Experimentally, unstrained MnAlGe (P4/nmm) has an ordered moment of 1.4 μB (powder, for Mn, neutron diffraction). LDA predicts that C38-type manganese aluminum germanide (biaxially strained by +2% in the (110) plane) has a near-Fermi-level density of states (DOS, window half-width ≈ 0.2 eV) of 0.517 states/eV per atom, a spin polarization near the Fermi level of -7.48 %, a largest on-site spin moment of 2.215 Bohr magnetons, an elastic strain energy of 9.103 meV atom⁻¹ and a mean in-plane stress σ∥ (positive = tensile) of 5.457 GPa.
optB88-vdW gives ordered PbSe0.5Te0.5 (Pmm2, orthorhombic) a lowest ω_opt(Γ) (< 0 if imaginary) of -29.14 cm⁻¹.
In experiments on unstrained Cu (Fm-3m), the band gap is 0 eV (a metal, no gap). PBEsol predicts that Cu (Fm-3m) (+1.8% shear strain between [001] and [110]) has a calculated bandgap energy of 0.0 eV.
r²SCAN+rVV10 predicts that ScGeSbTe4 (R3m, rhombohedral) (biaxially strained by -1.5% in the (0001) plane) has a lowest ω_opt(Γ) (< 0 if imaginary) of 32.82 cm⁻¹.
PBEsol predicts that InAl4PSb4 (I-4, tetragonal) (remark: without LO-TO splitting) has a highest phonon wavenumber at q = 0 (without LO–TO splitting) of 386 cm⁻¹.
HSE06+D3(BJ) gives HgSb2S4 (C2/m, monoclinic) a volume per atom of 24 Å^3/atom.
PBEsol gives AgHg2BTe4 (I-4, tetragonal) a lowest ω_opt(Γ) (< 0 if imaginary) of 19.96 cm⁻¹.
rVV10 predicts that Na2MoBr6 (R-3) (-1.5% uniaxial strain along [11-20]) has a calculated bandgap energy of 0.0 eV.
r²SCAN0 gives SnSi7 (Cm) a volume per atom of 21 Å^3/atom.
LDA (VWN) predicts that TaTiZnGa (I-4m2, tetragonal) has a near-Fermi-level density of states (DOS, window half-width ≈ 0.2 eV) of 0.583 states/eV per atom and an average Fermi velocity of 4.154 10⁵ m/s.
PET-OMAD-S (machine-learned potential) predicts that Ta3NbMo2C6 (P3m1, trigonal) has a lowest ω_opt(Γ) (< 0 if imaginary) of 69.43 cm⁻¹.
SCAN+rVV10 predicts that Nb3Ta2Mo (Amm2) has a volume per atom of 17 Å^3/atom.
PBEsol predicts that ZnAgAsO4 (Cmcm, orthorhombic) (remark: doubtful) has a direction-averaged optical dielectric constant of 4.807 and a n∞ (orientational average) of 2.192.
LDA gives ordered Zr0.75Ti0.25S2 (R-3m, rhombohedral) a ΔE_mix vs. Fd-3m TiS2 and Fd-3m ZrS2 of 11.68 meV atom⁻¹.
PET-OMAD-S (machine-learned potential) gives Lu5TlWO12 (P1, triclinic) a volume per atom of 13 Å^3/atom.
OFR2 gives HfRh2Zn (P4/mmm) a near-Fermi-level density of states (DOS, window half-width ≈ 0.2 eV) of 0.147 states/eV per atom.